Benchmark for BaCe2MnS5 (I4/mcm)

Volume: calculated: r2SCAN 24.09 Å³/atom | experiment: 24.13 Å³/atom (diffraction)